Within DFT-r2SCAN, FeRh7 [Fm-3m] is found to have a shear modulus of 147 GPa and an elastic modulus of 373 GPa.

Ag2In2TeSe3 [C2] was studied in r²SCAN+rVV10, where its shear modulus equals 13 GPa and its elastic modulus equals 35 GPa.

Within r²SCAN+U, Gd2Ni2O5 [Ima2] is found to have a saturation magnetization of 0.00 T and an energy by which FM order is favored over the best competing order of -31 meV per magnetic atom.

Within HSE06+D3, MgC2Se2O6F6 [R-3] is found to have a theoretical band gap Eg of 6.39 eV.

MgTlAs [P4/nmm] was studied in optB86b-vdW, where its total magnetic moment per atom equals 0.00 μ_B/atom.

Within DFT-r2SCAN, ZrGeO4 [F-43m] is found to have a volume of 25.6 Å^3/atom. In the lab, ZrGeO4 (I41/a) shows a volume of 10.41 Å³/atom (diffraction).

Within DFT-r2SCAN, BaPdSi [P2_13] is found to have a shear modulus of 27 GPa and an elastic modulus of 71 GPa.

Within DFT-r2SCAN, Pd7CdAs2 [I4/mmm] is found to have a total magnetic moment per atom of 0.00 μ_B/atom.

Within DFT-r2SCAN, orthorhombic perovskite SrPbO3 is found to have a volume of 14.8 Å^3/atom. When SrPbO3 (Pnma) is measured, the volume is 14.54 Å³/atom (diffraction).

Cu2Zn [P-3m1] was studied in r²SCAN+D4, where its total magnetic moment per atom equals 0.00 μ_B/atom.

SrFe2O6 [P-31m] was studied in DFT-r2SCAN, where its volume equals 12.3 Å^3/atom.

Ti6In2O [C2/m] was studied in DFT-r2SCAN, where its shear modulus equals 59 GPa and its elastic modulus equals 151 GPa.